DFT results

Crystal; Space group; System; Functional; Remark; Result; expt.
orthorhombic Zn₂Pd₈As(001) slab; Immm; 6.6 Å film; PET-OMat-S (machine-learned potential); -; surface energy 1.20 J/m2; -
Au₃Zr₂Mg; -; (101) thin film, about 12 Å thick ({301} on the underlying tetragonal axes), with Ag for the outermost Au; hybrid DFT (HSE06); -; density of states within about 0.2 eV of the Fermi level 0.592 states/eV per atom; -
orthorhombic copper molybdate (CuMoO₄); Cmcm; (110) face, 14.4 Å film; HISS; -; electron affinity 3.33 eV; -
orthorhombic LaSO; Cmce; -; hybrid DFT (HSE06); -; "calculated widest gap near the Fermi level 2.485 eV; calculated gap between filled and empty levels 2.485 eV"; optical gap = 2.56 eV (the onset of absorption within the sulphur pairs, at an unstated temperature, by diffuse reflectance, on a powder)
B20 nickel monosilicide; -; Rh substituting for Ni, 1 in 16; r²SCAN+rVV10; -; density of states within about 0.4 eV of the Fermi level 0.313 states/eV per atom; -
monoclinic Hg₂MgSTe₂; Cm; -; hybrid DFT (HSE06); -; "lattice constant a 14.75 Å; lattice constant b 4.478 Å; lattice constant c 6.250 Å"; -
orthorhombic Cr₃VZr₂Nb₆; Cmmm; -; hybrid DFT (HSE06); -; volume 16.7 Å³/atom; -
tetragonal Ga₅Co₄Rh(110) slab; P4/mmm; 6.1 Å film; HISS; doubtful; work function 4.48 eV; -
PbAt2; P63mc; sheet, 4 layers; rVV10; -; mean electron mass 0.16 m_e; -
tetragonal cadmium silicon phosphide (CdSiP₂); I-42d; B substituting for Si, 10% B; hybrid DFT (HSE06); -; "calculated widest gap near the Fermi level 1.847 eV; calculated gap between filled and empty levels 0.000 eV"; undoped CdSiP2 (I-42d): band gap = 2.2 eV
monoclinic IrSb₂(010) slab; P2₁/c; 13.1 Å film; hybrid DFT (HSE06); -; electron affinity 4.65 eV; -
antiperovskite SnCa₃O; -; Bi substituting for Sn, 12.5% Bi; PBE0; -; "net spin moment of the cell 3 μB; largest spin moment on one atom 0.061 μB"; -